First-principles data

ZnTe (P6₄22), -2.4% uniaxial deformation along [11̄00]; GW (G0W0 from r2SCAN); calculated band gap 1.4 eV [experimental value: unstrained ZnTe (F-43m): band gap 2.26 eV (298 K)]
CsBi2F7 (Cmmm), -0.75% uniaxial strain along [001]; SOGGA; volume 19 Å³ per atom
Ga₉NAs₈ (P31m), +2.4% biaxial strain parallel to (101̄0); DFT-PBEsol (remark: doubtful: differences from other cells or methods may come from unequal k-meshes, smearings or other settings; without LO-TO splitting); highest zone-center phonon frequency 448 cm⁻¹
Al₂GaPAs₂ (I4̄m2), +2% uniaxial deformation along [001]; DFT (r2SCAN); volume 22 Å³ per atom
SnAgAuPd (I4̄m2); PET-OMat-S (machine-learned potential) (remark: doubtful: it relaxed to a cell whose proportions differ from the given one's by over 8%); lowest optical phonon at the zone centre (negative if imaginary) 83.31 cm⁻¹
K₄IBrCl₂F₄ (Amm2), -1.5% biaxial strain parallel to (001); hybrid DFT (HSE06); calculated smallest direct gap 3.327 eV
Ca₄NAsTe (Cmcm); DFT-PBEsol; transverse speed of sound in a polycrystal 3.097 km/s; elastic Debye temperature 354.3 K
Ga₂NaKSi₂ (P4mm), cell parameters taken from KNaAl₂Si₂; LAK (remark: doubtful); density of states within about 0.2 eV of the Fermi level 0.128 states/eV per atom
PbRu (Pm3̄m); DFT (r2SCAN); density 14.11 g/cm³; mean distance to the nearest neighbour 2.867 Å; lattice constant a 3.310 Å; mean distance from the Pb site to its 8 nearest neighbours 2.867 Å
TaFeO₄ (I4̄m2), -2.4% biaxial strain parallel to (001); hybrid DFT (HSE06); calculated band gap 3.4 eV
Zn₃La₂Sc (P4/mmm); DFT (LDA); volume 22 Å³ per atom
TiNbGaAl (Pmmm); PET-OMat-S (machine-learned potential); shear modulus (Hill average) 64.69 GPa; Young's modulus (Hill average) 166.8 GPa; Poisson's ratio (Hill average) 0.289; longitudinal speed of sound in a polycrystal 5.995 km/s; transverse speed of sound in a polycrystal 3.266 km/s; elastic Debye temperature 428.1 K
Sr3GeO5 (P-43m), at 5 GPa; DFT-PBEsol (remark: without LO-TO splitting); highest zone-center phonon frequency 766 cm⁻¹
CuRuNb₂ (Fm3̄m); DFT-PBEsol; volume 15 Å³ per atom
SnPd₂Ti (P4/mmm); hybrid DFT (HSE06) (remark: doubtful: it includes the strain energy of another functional's geometry); formation energy -0.7 eV per atom
Be₂Cd₂SSe₃ (P3m1); PET-OMAD-S (machine-learned potential); volume 21 Å³ per atom
AlW₄Ge (I422); DFT (r2SCAN); formation energy 0.2 eV per atom
Ga2Al3O8 (C2/m), -1% biaxial strain in the (010) plane; hybrid DFT (HSE06); volume 10 Å³ per atom
PbBaSe₂ (P6₃/mmc); DFT-PBEsol; elastic Debye temperature 194.0 K
ω-Fe (P6/mmm); r2SCAN+rVV10; net magnetic moment 2.8 μB per atom [experimental value: Fe (phase not stated): saturation moment per atom 2.22 μB (bulk crystalline)]
wolframite WNiO₄, -1.5% biaxial strain parallel to (100); hybrid DFT (HSE06) (remark: not the ground state); longest distance from W to its first shell of neighbours 2.105 Å; strain normal to the (100) plane 1.545 %
Bi3SbS4Br4 (P1), -1.2% biaxial strain in the (100) plane; rVV10 (remark: without LO-TO splitting); highest zone-center phonon frequency 291 cm⁻¹
InRhIrTi (I4̄m2), -0.5% biaxial strain parallel to (001); PET-OMAD-S (machine-learned potential); energy relative to the unstrained cell 0.510 meV/atom; mean in-plane stress, positive in tension -1.078 GPa
alpha-MoO₃ (Pnma); HSE12s+SOC; calculated band gap 1.1 eV [experimental value: band gap 3.0 eV (orthorhombic layered)]